Crystal & Symmetry & Case & Method & Remark & Result & measured \\
\hline
Sc$_{6}$O & P$\bar{3}$1m & under 0.5 GPa pressure & HSE & - & lowest zone-center optical phonon frequency (negative if imaginary) 145.0 cm-1 & - \\
alpha-Bi$_{2}$Se$_{3}$ & - & - & GFN1-xTB (tight binding) & - & lowest zone-center optical phonon frequency (negative if imaginary) 46.33 cm-1 & - \\
SrSnC & P4/nmm & - & HSE12s & - & density of electronic states g(E) within roughly 0.2 eV on either side of the Fermi level 0.208 states/eV per atom; Voigt–Reuss–Hill shear modulus 36.68 GPa; VRH-averaged elastic modulus E 87.80 GPa; stiffness matrix element C11 92.02 GPa; stiffness matrix element C12 14.08 GPa; stiffness matrix element C13 25.40 GPa & - \\
MgLaScCd & F$\bar{4}$3m & -1% strain applied along the [100] axis & r²SCAN & - & mass density 4.998 g cm⁻³; average nearest-neighbor distance ⟨d$_{NN}$⟩ 3.248 angstrom; shortest Cd–neighbor distance in the first coordination shell 3.245 angstrom; maximum first-shell bond length around cadmium 3.272 angstrom; avg. transverse strain ε$_{T}$ 0.309 % & - \\
Rb$_{2}$PdF$_{3}$Br & Amm2 & - & r²SCAN & doubtful & conduction-band effective mass 1.56 m₀ & - \\
TiNbCN & Pmma & - & PET-OMat-S (machine-learned potential) & without LO-TO splitting & highest Γ-point phonon frequency 750 cm-1 & - \\
ordered Sn$_{0.25}$Ge$_{0.75}$S & Pm & biaxial ε$_{∥}$ = +1.2%, (001) plane & Hartree-Fock & - & calculated smallest valence-to-conduction band gap at the same k-point 6.666 eV & Sn0.25Ge0.75S (Pnma): smallest direct gap = 1.43 eV (nanostructure, diffuse reflectance) \\
stannite Cu$_{2}$CdSiTe$_{4}$ & - & biaxial ε$_{∥}$ = +1%, (001) plane & GW (G₀W₀@PBEsol) & - & calculated smallest valence-to-conduction band gap at the same k-point 0.841 eV & - \\
BaBiSe3 & Imma & - & MS-PBEl & - & enthalpy of formation -0.86 eV/atom & - \\
ZrAgCu & P$\bar{6}$m2 & - & GGA-PBEsol & - & intrinsic resistivity at 300 K 27.2 μΩ cm & - \\
BiSbO$_{4}$ & I4$_{1}$/a & - & r²SCAN & - & cell volume per atom 13.6 Å³ per atom & BiSbO4 (C2/c): volume = 12.86 Å³/atom (293 K, diffraction) \\
SrCa5Ga4As8 & C2 & - & r²SCAN & - & hole effective mass (harmonic mean over directions) 0.247 m₀; max. Γ phonon freq. (computed cell) 256.0 cm-1; mixing energy relative to Ca$_{3}$Ga$_{2}$As$_{4}$ and Sr$_{3}$Ga$_{2}$As$_{4}$ in the C2/c structure 14.80 meV atom⁻¹ & - \\
Ru3Pt & Pm-3m & - & DFT-LDA & - & cell volume per atom 13.4 Å³ per atom & - \\
Sc$_{2}$Ni$_{2}$Si & Immm & biaxial ε$_{∥}$ = -2.25%, (001) plane & MS1 & - & cell volume per atom 15.0 Å³ per atom & - \\
Ti$_{2}$Se$_{3}$ & R$\bar{3}$c & biaxial ε$_{∥}$ = -0.5%, (0001) plane & GGA-PBEsol & - & density of electronic states g(E) within roughly 0.2 eV on either side of the Fermi level 0.818 states/eV per atom; elastic strain energy 0.413 meV atom⁻¹; average of the two in-plane principal stresses (tension taken as positive) -0.615 GPa & - \\
Ba3BeN2Se & P4/mmm & - & HISS+SOC & - & conduction-band effective mass 0.41 m₀ & - \\
indium gallium aluminum nitride InGaAl4N6 & P3m1, #156 & - & r²SCAN & - & hole effective mass (harmonic mean over directions) 0.803 m₀ & - \\
Ti2SiSb3 & P-4m2 & - & GGA-PBEsol & - & stiffness matrix element C33 222.4 GPa; stiffness matrix element C44 66.80 GPa; direction-averaged Drude plasma frequency 2.904 eV; intraband plasma frequency ω$_{p}$ (E ∥ ab) 3.391 eV; Drude plasma frequency for light polarized along c 1.520 eV; ρ$_{0λ}$ averaged over transport directions 24.23 10⁻¹⁶ Ω m² & - \\
In4N2PAs & I-4 & +3% biaxial strain in the (001) plane & HSEsol & - & calculated E$_{gap}$ 0.22 eV & - \\
Zn$_{6}$S$_{5}$Se & R3m & - & DD-PBE0 & - & calculated smallest valence-to-conduction band gap at the same k-point 2.914 eV & - \\
CaRhP & P$\bar{6}$m2 & - & HSE12s & doubtful & density of electronic states g(E) within roughly 0.2 eV on either side of the Fermi level 0.658 states/eV per atom & - \\
In2GaSb3 & P3m1 & - & GGA-PBEsol & - & cell volume per atom 32.6 Å³ per atom & - \\
ordered Mg$_{0.25}$Cd$_{0.5}$Zn$_{0.25}$O & R3m & +5.4% shear, axes [0001] and [11$\bar{2}$0] & sX-LDA & - & calculated E$_{gap}$ 1.36 eV & - \\
Ti$_{2}$Cr & Cmcm & -2.4% strain applied along the [010] axis & r²SCAN & - & cell volume per atom 14.9 Å³ per atom & - \\